First-principles data

Within MS-B86bl, Hf2NbGe [P4/mmm] is found to have an average volume per atom of 18.7 Å³ per atom.
triclinic Al1 Bi1 Cu2 O1 Se3 [P1, No. 1] was studied in SevenNet-0 (machine-learned potential), where its heat of formation equals -0.64 eV per atom.
rhombohedral Ga1 In1 O4 Zn1 [R3m, No. 160] (under biaxial strain of +1% in the (0001) plane) was studied in vdW-DF-C09, where its average volume per atom equals 12.0 Å³ per atom.
Within HISS, MgVO3 [Cmcm] (-0.8% biaxial strain in the (100) plane) is found to have an average volume per atom of 13.5 Å³ per atom. When unstrained MgVO3 (Cmmm) is measured, the volume is 13.88 Å³/atom (diffraction).
Within HSE06 hybrid DFT, tetragonal Ag4 Br5 Na1 [I4/mmm, No. 139] (under biaxial strain of +0.8% in the (001) plane) is found to have a calculated energy band gap of 2.29 eV.
PtLiAgSb [F-43m] was studied in SevenNet-0 (machine-learned potential), where its lowest zone-center optical phonon frequency (negative if imaginary) equals 93.77 cm^-1.
tetragonal As1 Ba1 Ru1 [P4/nmm, No. 129] (at the lattice parameters of BaRuP) was studied in AM05, where its lowest zone-center optical phonon frequency (negative if imaginary) equals 73.80 cm^-1.
Within DFT-LDA, tetragonal Ag1 In1 Mn2 Te4 [I-42m, No. 121] (ε_biax = +1.5% in the (001) plane, all other strains zero) is found to have a total magnetic moment per atom of 0.00 Bohr magnetons per atom.
rhombohedral In1 Na1 Se1 Te1 [R3m, No. 160] was studied in SCAN0, where its calculated energy band gap equals 2.16 eV.
Within DFT (PBEsol), trigonal Ce1 Co1 Ir1 O6 [P312, No. 149] (remark: without LO-TO splitting) is found to have a top zone-centre optical mode of 657 cm^-1.
Within DFT (PBEsol), rhombohedral Fe1 Na1 S3 [R-3, No. 148] is found to have a lowest zone-center optical phonon frequency (negative if imaginary) of 56.82 cm^-1.
triclinic Cu2 S3 Se1 Sn1 Zn1 [P1, No. 1] (-1% uniaxial strain parallel to [010]) was studied in HSE06 hybrid DFT, where its calculated energy band gap equals 1.20 eV.
Within HSE06 hybrid DFT, hexagonal Rh3 Ru1 [P-6m2, No. 187] (remark: doubtful: it includes the strain energy of another functional's geometry) is found to have a heat of formation of 0.05 eV per atom.
monoclinic Ge4 Pb1 S2 Sn1 Te4 [Cm, No. 8] (under biaxial strain of +1.5% in the (001) plane) was studied in PET-OMAD-S (machine-learned potential), where its lowest zone-center optical phonon frequency (negative if imaginary) equals 42.91 cm^-1.
cubic H6 Pd1 Rb2 [Fm-3m, No. 225] was studied in r2SCAN+D3(BJ)-ATM, where its lowest zone-center optical phonon frequency (negative if imaginary) equals 79.47 cm^-1, its relative permittivity εr (electronic contribution, averaged over directions) equals 2.695, its direction-averaged n(0) equals 1.642 and its extraordinary minus ordinary refractive index equals 0.000.
hexagonal Li5 Pd1 [P-62m, No. 189] was studied in PET-MAD-S 1.6 (machine-learned potential) (remark: without LO-TO splitting), where its top zone-centre optical mode equals 431 cm^-1.
Within rVV10, trigonal Cl1 P1 Se1 [P3m1, No. 156] (at the lattice parameters of AsSeCl) (remark: without LO-TO splitting) is found to have a top zone-centre optical mode of 331 cm^-1.
Within PET-OMAD-S (machine-learned potential), orthorhombic Pb1 Si2 Sn3 [Imm2, No. 44] is found to have a bulk modulus B of 47 GPa.
Within r2SCAN meta-GGA, hexagonal Ir3 Mo1 Ru3 Ta1 [P-6m2, No. 187] is found to have an average volume per atom of 14.4 Å³ per atom.
rhombohedral Ca3 La2 [R-3m, No. 166] (at 6 GPa) was studied in PET-OMat-S (machine-learned potential), where its lowest zone-center optical phonon frequency (negative if imaginary) equals 34.36 cm^-1.
tetragonal Hg3 Te5 Zn2 [I-4m2, No. 119] (-2.4% uniaxial strain parallel to [001]) was studied in DFT-LDA, where its strain energy Es equals 1.640 meV atom⁻¹ and its uniaxial normal stress (compression negative) equals -0.685 GPa.
Within HSEsol, orthorhombic Ga1 Ge3 Ti2 [Amm2, No. 38] (ε_biax = +2.4% in the (001) plane, all other strains zero) is found to have a calculated energy band gap of 0.00 eV.
Within mBJ, Rb2CsIrO6 [Fm-3m] is found to have a conduction-band effective mass of 2.55 m0.
CsLiH2 [R3m] was studied in DFT (PBEsol), where its average volume per atom equals 18.0 Å³ per atom.
tetragonal Pt2 Si1 Sn1 Ti2 [P-4m2, No. 115] was studied in HSE06 hybrid DFT, where its average volume per atom equals 18.1 Å³ per atom.
Within PBEsol+DMFT, monoclinic As1 N1 Nb1 Ta1 [Pc, No. 7] is found to have a largest screened d-shell local moment in the paramagnetic phase of 0.000 Bohr magnetons, a largest equal-time local magnetic moment of any d shell of 1.683 Bohr magnetons and a quasiparticle mass enhancement of 1.053.
CsCu3S2 [C2/m] (on the lattice of TlCu3S2) was studied in BEEF-vdW, where its calculated smallest direct gap equals 0.882 eV.
Within r2SCAN+SOC, cubic Co1 Mn1 [Pm-3m, No. 221] (under biaxial strain of +3.6% in the (110) plane) is found to have a total magnetic moment per atom of 2.06 Bohr magnetons per atom.
Within PET-OMAD-S (machine-learned potential), Zn4S3Te [R3m] (remark: without LO-TO splitting) is found to have a top zone-centre optical mode of 335 cm^-1.
Within SCAN, tetragonal Al6 Ir1 Rh1 Ti1 [P4mm, No. 99] (remark: doubtful: it includes the strain energy of another functional's geometry) is found to have a heat of formation of -0.58 eV per atom.
Within DFT (PBEsol), Cd4Zn2SeS3Te2 [C2] (-4.5% biaxial strain in the (001) plane, other dimensions held) is found to have a strain energy Es of 43.67 meV atom⁻¹ and a mean in-plane normal stress in the tension-positive convention of -6.580 GPa.
Within r2SCAN+SOC, rhombohedral Al1 As3 In4 N2 [R3m, No. 160] is found to have a heat of formation of -0.18 eV per atom.